Calculated properties

When a neutral lithium interstitial defect (Li<sub>i</sub>) in Ga<sub>2</sub>S<sub>2</sub>Te (I4<sub>1</sub>md) (supercell size: 30 atoms, reference: pure elements) is calculated with r²SCAN (remark: doubtful: it includes the strain energy of another functional's geometry), the formation energy is -0.12 eV.
When a two-dimensional crystal of Fe<sub>2</sub>PCl (P4mm) (1 ML) is calculated with rev-vdW-DF2, the average DOS within approximately ±0.2 eV of the Fermi level is 0.743 states/eV per atom, the electron spin polarization in an energy window around E<sub>F</sub> is -2.55 % and the maximum spin magnetic moment on a single atom is 2.182 μ_B.
We ran GGA-PBEsol on InGaSc<sub>2</sub>Al<sub>2</sub>N<sub>6</sub> (Cm) (remark: doubtful: the cell and its end members may not have kept one structure) and found that its E<sub>mix</sub> (ref. InGaAl<sub>4</sub>N<sub>6</sub> and InGaSc<sub>4</sub>N<sub>6</sub>, both Cm) is 60.06 meV/atom.
We ran GGA-PBE on Fe<sub>3</sub>C<sub>2</sub> (110) (I4/mmm) (film thickness 4.0 Å) and found that its work function is 4.86 eV.
When β-Co is calculated with LDA, the average DOS within approximately ±0.2 eV of the Fermi level is 1.217 states/eV per atom, the Fermi-surface average of v<sub>F</sub> is 3.537 10⁵ m/s, the electron spin polarization in an energy window around E<sub>F</sub> is -67.82 % and the maximum spin magnetic moment on a single atom is 1.561 μ_B. As measured, Co (cubic close-packed (fcc), nanocrystalline, Fm-3m) has an ordered moment of 1.8 μB (film, 21.6 nm, for Co, 300 K, SQUID magnetometry).
We ran GGA-PBE on a (001)-cut slab of NiSi (≈8 Å thick, Si → Ge substitution at the outermost Si sites) and found that its avg. NN distance r<sub>NN</sub> is 2.296 Å, its thickness between the outermost atoms is 7.636 Å and its substituent–host NN distance in the slab is 2.389 Å.
We ran GGA-PBE on a two-dimensional crystal of Pt<sub>4</sub>Se<sub>7</sub>Te (remark: doubtful) and found that its electron affinity χ is 4.89 eV.
When a neutral palladium-site vacancy (VPd) (6-fold site) in SrPd<sub>5</sub> (P6/mmm) (supercell size: 36 atoms) is calculated with LDA, the average DOS within approximately ±0.4 eV of the Fermi level is 0.816 states/eV per atom.
When ThPd<sub>2</sub>Si<sub>2</sub> (I4/mmm) is calculated with LDA, the average DOS within approximately ±0.2 eV of the Fermi level is 0.450 states/eV per atom.
We ran GGA-PBEsol on the (100) surface of ZrCuSiAs (P4/nmm) (9.1 Å film) and found that its average DOS within approximately ±0.2 eV of the Fermi level is 0.403 states/eV per atom.
When Bi substituting for Ta in W2CTa (R-3m) (1 in 7) is calculated with GGA-PBEsol, the average DOS within approximately ±0.4 eV of the Fermi level is 0.527 states/eV per atom.
We ran PET-OMAD-S+D3(BJ) (machine-learned potential) on CdZnSeTe (P3m1) and found that its cell volume per atom is 27.1 Å^3/atom.
We ran MACE-MPA-0 (machine-learned potential) on Cs4BaNa7 (P-3m1) and found that its cell volume per atom is 62.4 Å^3/atom.
When a phosphorus atom occupying a sulfur lattice site (PS) in demicheleite-(I) (BiSI) (1 out of 8) is calculated with LDA (remark: doubtful: it includes the strain energy of another functional's geometry), the ΔE<sub>sub</sub> is 2.12 eV.
When a neutral zinc-site vacancy (VZn) (next to 3 S and 1 Se) in Zn<sub>2</sub>SSe (R3m) (supercell size: 28 atoms) is calculated with PBE+D3(BJ) (remark: doubtful), the total magnetic moment per cell is 0.264 μ_B and the maximum spin magnetic moment on a single atom is 0.071 μ_B.
When InGa<sub>4</sub>As<sub>5</sub> (I-4) is calculated with SevenNet-0 (machine-learned potential), the modulus of rigidity (Hill average) is 23.28 GPa, the VRH-averaged elastic modulus E is 60.95 GPa, the elastic constant C<sub>11</sub> is 80.63 GPa, the elastic constant C<sub>12</sub> is 37.63 GPa, the elastic constant C<sub>13</sub> is 41.16 GPa and the elastic constant C<sub>33</sub> is 77.36 GPa.
When a (100)-cut slab of LaCuAl<sub>3</sub> (≈8-Å-thick layer) is calculated with optB86b-vdW, the average DOS within approximately ±0.2 eV of the Fermi level is 0.633 states/eV per atom.
We ran GGA-PBEsol on a phosphorus atom occupying an antimony lattice site (PSb) in Al<sub>3</sub>InSb<sub>4</sub> (P-43m) (1 out of 16) and found that its cell parameter a is 6.207 Å, its mean dopant-site bond length (CN = 4) is 2.468 Å and its relative change in volume per atom is -2.160 %.
When a neutral silicon-site vacancy (VSi) in GeSiO<sub>4</sub> (C2) (supercell size: 36 atoms) is calculated with GGA-PBE, the total magnetic moment per cell is 2 μ_B and the maximum spin magnetic moment on a single atom is 0.824 μ_B.
We ran r²SCAN on Li<sub>2</sub>MgZrO<sub>4</sub> (100) (I-4m2) (film thickness 4.2 Å) and found that its calculated electronic band gap is 4.38 eV.
We ran r²SCAN on SiSn (010) (Cm) (d<sub>slab</sub> = 4.2 Å, hydrogen termination) and found that its E<sub>surf</sub> with the bulk solid and H<sub>2</sub> molecules as reference states is 0.252 J m-2.
We ran GGA-PBEsol on Nb2WCN2 (Amm2) and found that its cell parameter a is 2.848 Å, its lattice parameter b is 2.936 Å and its cell parameter along the c axis is 15.21 Å.
We ran PW91 on FeB-type TiSi (100) (Pnma) (film thickness 6.5 Å) (remark: doubtful: it includes the strain energy of another functional's geometry) and found that its E<sub>surf</sub> is 2.36 J m-2.
When neutral antisite antimony on the bismuth sublattice (SbBi) in Bi<sub>3</sub>Sb<sub>5</sub> (R3m) (supercell size: 32 atoms) is calculated with r²SCAN (remark: doubtful: the k-points may have missed a band edge, or a crossing of bands), the calculated occupied-unoccupied gap is 0.106 eV.